Calculated properties

Cs₂HgF₄ (I4/mmm, no. 139); r2SCAN+rVV10; volume per atom: 21.8 A^3/atom
CaSbO₂I (Cmcm, no. 63); GGA-PBEsol; E_form: -1.91 eV per atom
α-MoB₂ (P6/mmm, no. 191), Hᵢ; r²SCAN; binding energy of a single interstitial H atom: -1.39 eV; lattice volume expansion due to a single hydrogen interstitial: 10.7 Å3; Δμ_tot of the cell upon incorporation of a single H atom: 0.00 μ_B
ReRh (Pmma), (001) surface; r²SCAN; work function Φ: 4.88 eV
Cu deposited at 550 K and 6.2 ML/s on Pd(100) under −2% strain; GGA-PBE; terrace migration energy Em: 0.634 eV; activation energy for step descent: 0.487 eV
A15 Nb₃Al (Pm3̄n, no. 223); GGA-PBE; E_form: -0.18 eV per atom [expt.: formation enthalpy -77 kJ/mol, or -0.2 eV/atom (powder, 298 K, Knudsen effusion vapour pressure)]
Si with 1 B and 1 H added and 3 host atom(s) removed (configuration 109115); PBEsol; energy referenced to the starting point: -0.38 eV
CuAuSc₂O₄ (R3̄m, no. 166), (101̄4) surface; HSE06, with the vacuum from r2SCAN; IP (HSE06, most stable facet): 5.25 eV; E_vac − EC (HSE06): 2.15 eV